First-principles data

Within PBEsol, the (11-20) face of GaSnTi₄ (P-6m2) (film thickness 6.9 Å) is found to have a DOS near EF (about ±0.2 eV) of 1.234 states/eV per atom.

Within WC, the (110) face of Rh₈V (I4/mmm) (film thickness 11.3 Å) is found to have a workfunction of 4.76 eV.

Within DD-RSH-CAM, chalcopyrite CuInTe₂ is found to have a calculated largest energy gap near the Fermi level of 1.147 eV and a calculated energy of the lowest unoccupied state relative to the highest occupied state of 1.147 eV. Experiment gives CuInTe2 (I-42d) a band gap of 1.06 eV.

Within rev-vdW-DF2, the (101) face of As₅Cu₆Sr₂ (I4/mmm) (film thickness 12.4 Å) (remark: doubtful: it includes the strain energy of another functional's geometry) is found to have a specific surface energy of 0.79 J/m2.

A slab cut parallel to the (110) plane of Au₂BiSr₂ (with a thickness of about 14 Å, orientation given in the ordered crystal's own axes) was studied in HISS (remark: doubtful), where its workfunction equals 2.51 eV.

Within AM05, Sn substituting for Ga in NbRhCoGa (I-4m2) (20% Sn) is found to have a DOS near EF (about ±0.4 eV) of 0.660 states/eV per atom.

The (101) face of B₂MgS₄ (I4/m) (film thickness 12.3 Å) was studied in r²SCAN, where its calculated lowest direct band-gap energy E_dir equals 2.828 eV.

The point defect Sr_Zr (8-fold site) in Ge₃Zr₅ (P6₃/mcm) (site fraction 1/20) was studied in PBEsol, where its DOS near EF (about ±0.4 eV) equals 0.572 states/eV per atom.

The point defect Ag_Ni (site 3 of 3) in Ni₅Pt₆Si (C2/m) (site fraction 1/15) was studied in SCAN+rVV10 (remark: doubtful), where its DOS near EF (about ±0.4 eV) equals 0.509 states/eV per atom and its total spin moment per cell equals 18.57 μ_B.

A neutral Ag vacancy (site 1 of 6) in Ag6Al5 (Cm) (33-atom cell, Al-rich) was studied in r²SCAN, where its formation enthalpy equals 0.54 eV.

The point defect O_F in F₆Li₂Ti (P-31m) (with 2.78% oxygen) was studied in HSE06, where its calculated energy of the lowest unoccupied state relative to the highest occupied state equals 3.597 eV, its total spin moment per cell equals 1 μ_B and its largest local spin magnetic moment μ_spin equals 0.837 μ_B.

Within TM, the point defect V_Al[0] (12-fold site) in Al₅PtTi (P4/mmm) (28-site supercell) is found to have a DOS near EF (about ±0.4 eV) of 0.431 states/eV per atom.